Task: estimate the HISS result for the (100) tetragonal Fe$_2$AlB$_2$ surface (space group No. 127) (8.3 Å film).
Answer: net magnetic moment μ 0.84 Bohr magnetons per atom

Task: estimate the r2SCAN result for tetragonal SrLa$_4$Pt$_4$ (space group No. 87).
Answer: heat of formation -1.11 eV per atom

Q: What does HSE06 give for the (001) surface of V2Pt (space group I4/mmm) (11.8 Å film)?
A: The N(E) within ~0.2 eV of E$_F$ is 0.932 states/eV per atom.

Task: estimate the vdW-DF3-opt2 result for Ba3CaMg4P4H4 (space group I4mm) (remark: doubtful: it includes the strain energy of another functional's geometry).
Answer: mixing energy relative to BaMgPH and CaMgPH in the P4/nmm structure 8.385 meV atom⁻¹

Q: What does r²SCAN+D3(BJ) give for rhombohedral Hf$_3$VN$_4$ (space group No. 166)?
A: The N(E) within ~0.4 eV of E$_F$ is 0.409 states/eV per atom.

Task: estimate the rev-vdW-DF2 result for a neutral Sn vacancy in SnPtSe4 (space group P-3m1) (24-atom cell).
Answer: N(E) within ~0.4 eV of E$_F$ 0.327 states/eV per atom

Q: What does LDA give for the (110) monoclinic SrReO$_3$ surface (space group No. 12) (15.6 Å film)?
A: The calculated lowest direct bandgap is 0.663 eV.

Task: estimate the r²SCAN+rVV10 result for a two-dimensional crystal of monoclinic SnFBr (space group No. 11) (2 layers) (remark: doubtful: the cells may differ in a second way, such as a distortion that only some of them made, so their differences needn't come from the stated change).
Answer: ionization energy 5.81 eV

Q: What does r2SCAN give for a neutral Sn vacancy defect (11-fold site) in rhombohedral Mg$_2$Pd$_3$Sn$_2$ (space group No. 160) (28-atom cell)?
A: The N(E) within ~0.4 eV of E$_F$ is 0.313 states/eV per atom.

Q: What does LDA give for tetragonal NpAsS (space group No. 129)?
A: The calculated band gap is 0.00 eV.

Q: What does MACE-MPA-0 (machine-learned potential) give for a neutral Se vacancy defect (site 1 of 3) in orthorhombic CaSn$_4$Se$_5$ (space group No. 71) (30-atom cell, from the pure elements)?
A: The defect formation energy is 2.15 eV.

Task: estimate the PBEsol result for Mn substituting for V in B2 VRu (space group Pm-3m) (6.25% Mn).
Answer: N(E) within ~0.4 eV of E$_F$ 1.362 states/eV per atom, spin polarisation near the Fermi level -1.35 %, M$_{tot}$ per cell 4.186 Bohr magnetons and max. atomic spin moment m$_s$ 3.327 Bohr magnetons

Q: What does PBEsol+D3(BJ) give for a neutral H vacancy defect (site 3 of 5) in monoclinic C$_6$NH$_6$Br$_3$ (space group No. 11) (32-atom cell) (remark: doubtful)?
A: The calculated largest gap near E$_F$ is 1.746 eV.

Q: What does DD-RSH-CAM give for monoclinic ordered CuAlS$_{0.5}$Se$_{1.5}$ (space group No. 5)?
A: The calculated largest gap near E$_F$ is 3.153 eV and the calculated energy separation between the highest filled and lowest empty states is 3.153 eV.

Q: What does r2SCAN give for Al substituting for Sn in HfSnO4 (space group Cmmm) (1 in 8)?
A: The unit-cell edge length a is 6.755 angstrom, the cell length b is 6.803 angstrom, the cell length c is 3.183 angstrom, the mean dopant–neighbour distance over the 6 closest atoms is 1.965 angstrom and the ΔV$_{atom}$/V$_{atom}$ is -1.340 %.

Q: What does vdW-DF3-opt2 give for the (10$\bar{1}$0) trigonal Li$_2$NbF$_6$ surface (space group No. 162) (17.1 Å film) (remark: doubtful: a missing or small moment may come from starting with too little spin, or none)?
A: The electron work function is 3.09 eV.

Q: What does r²SCAN+rVV10 give for Cu incorporated on the Mn sublattice in cubic FrMnF$_3$ (space group No. 221) (1 in 6)?
A: The M$_{tot}$ per cell is 4 Bohr magnetons and the max. atomic spin moment m$_s$ is 4.450 Bohr magnetons.

Task: estimate the PET-OMat-S (machine-learned potential) result for the (100) orthorhombic Ru$_2$Ni$_3$Al$_5$ surface (space group No. 65) (4.1 Å film).
Answer: surface energy 1.93 J/m2

Q: What does mBEEF give for Rh incorporated on the Lu sublattice in β-lutetium pyrosilicate (1 in 6) (remark: doubtful: it includes the strain energy of another functional's geometry)?
A: The energy of substitution is 8.63 eV.

Q: What does PBEsol give for Pb incorporated on the In sublattice (site 5 of 8) in monoclinic In$_8$N$_5$P$_3$ (space group No. 6) (1 in 16)?
A: The N(E) within ~0.4 eV of E$_F$ is 0.131 states/eV per atom.

Task: estimate the LDA result for a sheet of As4S3Te3 (space group Cm) (2 layers) (remark: doubtful).
Answer: ionization energy 6.00 eV

Task: estimate the PBEsol result for trigonal NaLiZnTe$_2$ (space group No. 156).
Answer: θ$_D$ from elastic constants 201.1 K

Q: What does PBEsol give for a neutral Te vacancy defect in tetragonal UGeTe (space group No. 139) (30-atom cell)?
A: The N(E) within ~0.4 eV of E$_F$ is 2.152 states/eV per atom, the spin polarisation near the Fermi level is 76.09 %, the M$_{tot}$ per cell is 20.22 Bohr magnetons and the max. atomic spin moment m$_s$ is 1.891 Bohr magnetons.

Task: estimate the PBEsol result for In incorporated on the Ge sublattice (site 8 of 9) in monoclinic ordered Ge$_{0.5625}$Si$_{0.4375}$ (space group No. 8) (1 in 18) (remark: doubtful: it relaxed to a cell whose proportions differ from the given one's by over 8%).
Answer: energy of substitution 0.86 eV

Q: What does AM05 give for Mn incorporated on the Fe sublattice in tetragonal iron trigallide (space group No. 136) (1 in 8) (remark: doubtful: it includes the strain energy of another functional's geometry)?
A: The energy of substitution is 0.58 eV.

Q: What does SevenNet-l3i5 (machine-learned potential) give for tetragonal chromium monoboride?
A: The volume is 8.4 Å³ per atom.
As measured, CrB (Cmcm) has a volume of 8.50 Å³/atom (diffraction).

Task: estimate the r2SCAN result for a neutral W vacancy defect (site 4 of 4) in tetragonal TiW$_7$ (space group No. 123) (32-atom cell).
Answer: average outward breathing displacement of the defect's nearest neighbours -0.045 angstrom and largest host-atom relaxation distance 0.106 angstrom

Task: estimate the WC result for the (010) orthorhombic TaVWSi$_6$ surface (space group No. 42) (15.8 Å film).
Answer: electron work function 4.22 eV

Task: estimate the WC result for In incorporated on the Zn sublattice (site 3 of 4) in trigonal ordered Cd$_{0.5}$Zn$_{0.5}$S$_{0.875}$Se$_{0.125}$ (space group No. 156) (1 in 12) (remark: doubtful: the moment doesn't fit the electron count, so bands are partly filled on this k-mesh).
Answer: M$_{tot}$ per cell 0.875 Bohr magnetons and max. atomic spin moment m$_s$ 0.279 Bohr magnetons

Task: estimate the PBEsol result for a (001) slab of Pt$_2$NiCu$_3$ (about 11 Å thick (on the ordered crystal's own axes), with Co for the outermost Cu).
Answer: calculated band gap 0.00 eV

Q: What does PBEsol give for tetragonal MoFe$_4$ (space group No. 87)?
A: The heat of formation is 0.03 eV per atom.

Task: estimate the PBEsol result for a neutral Pd vacancy in Sc2PtPd (space group P4/mmm) (32-atom cell).
Answer: N(E) within ~0.4 eV of E$_F$ 0.701 states/eV per atom